{"formula": "Ca3V2O8", "sg": "C2/m", "xc": "MVS", "calculated max. energy gap near EF [eV]": 3.951, "calculated HOMO-LUMO energy gap ΔEHL [eV]": 3.951, "lab value": "Ca3V2O8 (R3c): optical gap 3.55 eV (powder, UV-vis diffuse reflectance onset)"}
{"formula": "chalcopyrite AgGaS₂", "sg": "No. 122", "xc": "HSE06", "calculated max. energy gap near EF [eV]": 2.231, "calculated HOMO-LUMO energy gap ΔEHL [eV]": 2.231, "lab value": "band gap 2.67 eV"}
{"formula": "K3H2GeNO3", "sg": "P-1", "case": "neutral N vacancy, 40-atom cell", "xc": "GW (G0W0 from HSE06)", "calculated max. energy gap near EF [eV]": 3.672, "calculated HOMO-LUMO energy gap ΔEHL [eV]": 1.850}
{"formula": "monoclinic ZnWO₄", "case": "Sb incorporated on the Zn sublattice (Sb_{Zn}), substitution level 1/4", "xc": "r2SCAN", "calculated max. energy gap near EF [eV]": 1.270, "calculated HOMO-LUMO energy gap ΔEHL [eV]": 0.069}
{"formula": "SrY₂Te₄", "sg": "No. 10", "case": "neutral interstitial H (Hᵢ), 28-atom simulation cell", "xc": "LDA", "calculated max. energy gap near EF [eV]": 0.755, "calculated HOMO-LUMO energy gap ΔEHL [eV]": 0.000}
{"formula": "SrB₂S₄", "sg": "No. 9", "xc": "HSE06", "calculated max. energy gap near EF [eV]": 3.658, "calculated HOMO-LUMO energy gap ΔEHL [eV]": 3.658}
{"formula": "TiVCl6", "sg": "C2/m", "case": "Zr substituting for V, 1 in 4", "xc": "r2SCAN", "calculated max. energy gap near EF [eV]": 0.640, "calculated HOMO-LUMO energy gap ΔEHL [eV]": 0.640}
{"formula": "beta-CdC₂O₄", "case": "Ge incorporated on the C sublattice (Ge_{C}), substitution level 1/8", "xc": "HSE06", "calculated max. energy gap near EF [eV]": 4.531, "calculated HOMO-LUMO energy gap ΔEHL [eV]": 4.531}
{"formula": "Ag₂CdSiS₄", "sg": "No. 31", "case": "As incorporated on the Cd sublattice (As_{Cd}), substitution level 1/4", "xc": "HSE06", "calculated max. energy gap near EF [eV]": 1.357, "calculated HOMO-LUMO energy gap ΔEHL [eV]": 1.357, "total spin moment per cell [μB]": 1, "maximum local spin moment [μB]": 0.380, "lab value": "undoped Ag2CdSiS4 (Pmn21): band gap 2.56 eV (powder, diffuse reflectance)"}
{"formula": "MgPb₂S₃", "sg": "No. 71", "case": "neutral Pb monovacancy (V_{Pb}), 30-atom simulation cell", "xc": "HSE06", "calculated max. energy gap near EF [eV]": 1.345, "calculated HOMO-LUMO energy gap ΔEHL [eV]": 0.000}
{"formula": "thortveitite-type In₂Si₂O₇", "case": "Zr incorporated on the In sublattice (Zr_{In}), substitution level 1/8", "xc": "r2SCAN+D3(BJ)", "calculated max. energy gap near EF [eV]": 3.643, "calculated HOMO-LUMO energy gap ΔEHL [eV]": 0.000}
{"formula": "LiHTe", "sg": "No. 26", "xc": "LDA", "calculated max. energy gap near EF [eV]": 1.794, "calculated HOMO-LUMO energy gap ΔEHL [eV]": 1.794}